Computed values

## germanium(IV) selenide (space group #92)
PBEsol+D3(BJ) results
remark: doubtful: it includes the strain energy of another functional's geometry
enthalpy of formation: -0.1 eV/atom
observed: GeSe2 (phase not stated): formation enthalpy -93.2 kJ/mol (298.15 K)

## CaBeAsH (space group P3m1), on the lattice of CaBePH
PBEsol results
elastic-constant Debye temperature T_D: 574.1 K

## GaAl₆Sb₄As₃ (space group #160), +3% (0001) biaxial strain
PBEsol results
volume per atom: 28 A^3/atom

## HfPtGe (space group Pnma), +0.5% biaxial strain in the (010) plane
MACE-MPA-0 (machine-learned potential) results
volume per atom: 17 A^3/atom

## Cs₂K₄I₅Br (space group #38), shear strain of +5.4% between the [001] and [010] directions
PBEsol results
harmonic average of the effective mass of holes over crystal directions: 1.070 m_e
E(ε) − E(0): 1.142 meV atom⁻¹
stress in shear: 0.151 GPa

## NbCu₇ (space group #225), +0.8% (001) biaxial strain
r2SCAN results
remark: doubtful
N(E) within ~0.2 eV of E_F: 0.444 states/eV per atom
highest spin magnetic moment among all atomic sites: 1.038 μB

## carbon diselenide (space group #136), P = 4 GPa
GLLB-SC results
remark: doubtful
harmonic average of the effective mass of holes over crystal directions: 0.538 m_e

## SO2 (space group Aea2)
rev-vdW-DF2 results
unit-cell parameter a: 5.936 Å
b: 5.786 Å
unit-cell parameter c: 6.033 Å
ρ_calc: 2.053 g/cc
mean nearest-neighbour distance: 1.453 Å
observed: a = 6.07, b = 5.94, c = 6.14 Å (143 K, diffraction, on the paper's own axes); SO2 (phase not stated): density 1.9 g/cm³

## tantalum monophosphide (space group #63), +2% (001) biaxial strain
PBEsol results
volume per atom: 15 A^3/atom

## MoSnPtTe₆ (space group #8)
MACE-MPA-0 (machine-learned potential) results
lowest optical phonon frequency at Γ (imaginary shown as negative): 36.11 cm-1

## B₂SbAs (space group #8), +3% uniaxial deformation along [100]
evGW0@r2SCAN results
computed E_g (direct): 1.130 eV

## Bi2Si2O7 (space group C2/m), -0.5% biaxial strain in the (001) plane
HSE06 results
effective mass of electrons: 0.71 m_e

## TiCr₂VC₂ (space group #194)
PBEsol results
computed E_gap: 0.0 eV

## In₄AlP₄As (space group #160)
r2SCAN results
unit-cell parameter a: 4.139 Å
unit-cell parameter c: 50.81 Å
ρ_calc: 4.527 g/cc
mean nearest-neighbour distance: 2.505 Å

## In₃Ga₃PSb₅ (space group #25)
PET-MAD-S 1.6 (machine-learned potential) results
remark: doubtful: it relaxed to a cell whose proportions differ from the given one's by over 8%
volume per atom: 25 A^3/atom

## CdPbP₂ (space group #115)
mTASK results
N(E) within ~0.2 eV of E_F: 0.026 states/eV per atom